trigonal RaBa₂Th₃O₉ (space group #164) by HSE06 -> theoretical smallest direct gap 4.53 eV, density 7.76 g/cm³, formation energy with respect to competing phases 88 meV atom⁻¹
rhombohedral germylrubidium (space group #160) by HSE06 -> theoretical smallest direct gap 2.67 eV
CsMoO2F3 (space group Imma) by r2SCAN -> theoretical smallest direct gap 3.95 eV
tetragonal chromium(II) oxide (space group #84) by r2SCAN+U -> theoretical smallest direct gap 1.40 eV
LiAlSiO4 (space group Pna21) by HSE06 -> theoretical smallest direct gap 7.11 eV, density 2.57 g/cm³, formation energy with respect to competing phases 32 meV atom⁻¹; vs experiment: LiAlSiO4 (α-eucryptite): density 2.67 g/cm³
monoclinic vanadium dioxyfluoride (space group #9) by HSE06 -> theoretical smallest direct gap 3.32 eV
tetragonal Cs₂KScBr₆ (space group #87) by r2SCAN+rVV10 -> theoretical smallest direct gap 3.76 eV
monoclinic Ca₂Mn₃O₈ (space group #12) by PBE -> theoretical smallest direct gap 1.47 eV
trigonal Zr₃Te₄I₄ (space group #156) by HSE06 -> theoretical smallest direct gap 1.24 eV
half-Heusler LiGaSi by HSE06 -> theoretical smallest direct gap 1.81 eV
Lu4S3Cl6 (space group P1) by PBE -> theoretical smallest direct gap 3.23 eV
Li4Ba5Cd2S9 (space group R3m) by HSE06 -> theoretical smallest direct gap 2.76 eV
monoclinic NaLiAl₂S₄ (space group #7) by r2SCANh -> theoretical smallest direct gap 5.29 eV, density 2.05 g/cm³, formation energy with respect to competing phases 15 meV atom⁻¹
orthorhombic mercurous chloride (space group #63) by HSE06 -> theoretical smallest direct gap 4.02 eV
zinc-blende boron nitride by HSE06 -> theoretical smallest direct gap 10.59 eV; vs experiment: BN (hexagonal (layered), P63/mmc): smallest direct gap 6.42 eV (film, 300 K, photocurrent excitation spectroscopy)
tetragonal Ba₂BiF (space group #129) by r2SCAN+rVV10 -> theoretical smallest direct gap 0.47 eV
orthorhombic PdGeS (space group #29) by HSE06 -> theoretical smallest direct gap 0.98 eV
monoclinic lead metavanadate (space group #12) by HSE06 -> theoretical smallest direct gap 3.09 eV; vs experiment: PbV2O6 (Pnma): band gap 2.6 eV
Bi2WO6 (space group Fmm2) by r2SCAN -> theoretical smallest direct gap 2.90 eV
Bi2Cd2Se5 (space group P-3m1) by HSE06 -> theoretical smallest direct gap 0.76 eV
pyrite-type RuS2 (space group Pa-3) by HSE06 -> theoretical smallest direct gap 2.12 eV; vs experiment: smallest direct gap 1.85 eV
rhombohedral Hg₃AlAsTe₃ (space group #160) by HSE06 -> theoretical smallest direct gap 0.56 eV
rhombohedral SnP₂Se₃S₃ (space group #146) by HSE06 -> theoretical smallest direct gap 1.46 eV
rhombohedral cesium lead fluoride by HSE06 -> theoretical smallest direct gap 4.78 eV